DFT results

Q: What does PET-OMAD-S (machine-learned potential) give for ordered ZnS0.4Te0.6 (#119)?
A: The volume is 24.2 A^3/atom.

Task: estimate the DFT (r2SCAN) result for β-HgS.
Answer: volume 26.0 A^3/atom
In the lab, it shows a volume of 25.05 Å³/atom (diffraction).

Task: estimate the DFT (r2SCAN) result for Zn2SnSiO6 (#146).
Answer: volume 10.1 A^3/atom

Q: What does hybrid DFT (HSE06) give for BaSnF6 (#148)?
A: The volume is 15.3 A^3/atom.

Q: What does GAM give for Na2GeN2 (#139)?
A: The volume is 17.5 A^3/atom.

Task: estimate the OFR2 result for CaRhP (#187).
Answer: volume 19.2 A^3/atom

Q: What does PET-MAD-S 1.6 (machine-learned potential) give for NaTlSe2S (#8) (remark: doubtful: it relaxed to a cell whose proportions differ from the given one's by over 8%)?
A: The volume is 28.6 A^3/atom.

Task: estimate the DFT (r2SCAN) result for La2W4SiGe3C2 (#107) (uniaxially strained by -0.8% along [110]).
Answer: volume 16.7 A^3/atom

Task: estimate the PET-OMat-S (machine-learned potential) result for BaSiN2 (#122) (+2.4% isotropic strain within the (110) plane).
Answer: volume 15.1 A^3/atom
Experiment gives unstrained BaSiN2 (Cmce) a volume of 15.09 Å³/atom (150 K, diffraction).

Task: estimate the rVV10 result for SrAuIn2Ge (I4mm) (-0.5% uniaxial strain along [110]).
Answer: volume 26.2 A^3/atom

Q: What does hybrid DFT (HSE06) give for PdPtAgAl (#139)?
A: The volume is 15.2 A^3/atom.

Q: What does DFT (r2SCAN) give for Mg2Zn4S3Se3 (P2/m)?
A: The volume is 18.2 A^3/atom.

Q: What does DFT (r2SCAN) give for GdNi2 (#227)?
A: The volume is 15.2 A^3/atom.

Q: What does SCAN give for LuSH (#187)?
A: The volume is 13.8 A^3/atom.

Task: estimate the hybrid DFT (HSE06) result for NbAlCo4 (F-43m) (remark: doubtful).
Answer: volume 13.4 A^3/atom

Q: What does DFT (LDA) give for Ag2ZrCl6 (#148)?
A: The volume is 22.4 A^3/atom.